Benchmark for C6H10N4 (P21/c)

### Volume
| source | value | notes |
|---|---|---|
| r2SCAN+rVV10 | 7.49 Å³/atom | calculated |
| experiment | 8.27 Å³/atom | 163 K, diffraction |
| experiment | 7.84 Å³/atom | 150 K, diffraction |